First-principles data

Sn4Ge3Si5 (Cm), at 8 GPa by r²SCAN → V/N 24 Å3/atom
GeSb₂Te₄ (I4̄m2) by rSCAN → V/N 32 Å3/atom
cubic perovskite AgTaO₃ by PET-OMat-S (machine-learned potential) → V/N 13 Å3/atom; vs lab value: AgTaO3 (R3c): volume = 12.10 Å³/atom (diffraction)
ordered Ga₀.₅Al₀.₅BN₂ (P3m1) by PBE+D3(BJ) → V/N 10 Å3/atom
ordered Mg₀.₅Zn₀.₅O (Pm) by MACE-MPA-0+D3(BJ) (machine-learned potential) → V/N 12 Å3/atom
ordered BiIn₀.₅Ga₀.₅O₃ (P6̄m2), at 6 GPa by GGA-PBEsol → V/N 14 Å3/atom
LaBiFe₂O₆ (R32) by SevenNet-0 (machine-learned potential) → V/N 12 Å3/atom
ordered W₀.₂₅Mo₀.₇₅S₁.₅Se₀.₅ (P3m1), +2% biaxial strain in the (0001) plane by PET-OMAD-S+D3(BJ) (machine-learned potential) → V/N 17 Å3/atom
RbAu4In2 (I4/mcm), +1.6% uniaxial strain along [001] by GGA-PBEsol → V/N 23 Å3/atom; vs lab value: unstrained RbAu4In2 (I4/mcm): volume = 23.06 Å³/atom (293 K, diffraction)
AlB5N5P (P3m1) by PBE+D3(BJ) → V/N 9 Å3/atom
Zn₃TeO₆ (R3), -1.2% biaxial strain in the (0001) plane by GGA-PBEsol → V/N 11 Å3/atom; vs lab value: unstrained Zn3TeO6 (C2/c): volume = 11.32 Å³/atom (293 K, diffraction)
spinel CdGa₂O₄, -2% uniaxial strain along [110] by GGA-PBE → V/N 12 Å3/atom
Ti₅NbC₃N₃ (Cm) by GGA-PBEsol → V/N 10 Å3/atom
InAlO3 (Pm-3m), at 6 GPa by GGA-PBE → V/N 10 Å3/atom
fcc Nb by EAM (force field) → V/N 18 Å3/atom; vs lab value: Nb (Im-3m): volume = 18.07 Å³/atom (diffraction)
ordered MoS₀.₅SeTe₀.₅ (P3m1) by rev-vdW-DF2 → V/N 21 Å3/atom
Ba₂TiPbO₆ (P4mm) by GGA-PBE → V/N 15 Å3/atom
Ca₂RuSnO₆ (P4/mmm) by GGA-PBE → V/N 13 Å3/atom
Cu₂Ni₃SbO₈ (R3̄m) by GGA-PBEsol → V/N 10 Å3/atom
SnGe (P63/mmc) by PET-OMAD-S (machine-learned potential) → V/N 24 Å3/atom
SnGeBi4S8 (C2/m) by DFT-LDA → V/N 23 Å3/atom
ScPb₂TaO₆ (Amm2), +3.6% biaxial strain in the (010) plane by SevenNet-l3i5 (machine-learned potential) → V/N 15 Å3/atom
ordered WS₁.₂₅Se₀.₇₅ (Pm), Pm order with 25% unlike pairs by PBE+D3(BJ) → V/N 18 Å3/atom
AgMn₂InTe₄ (I4̄2m) by GGA-PBE → V/N 32 Å3/atom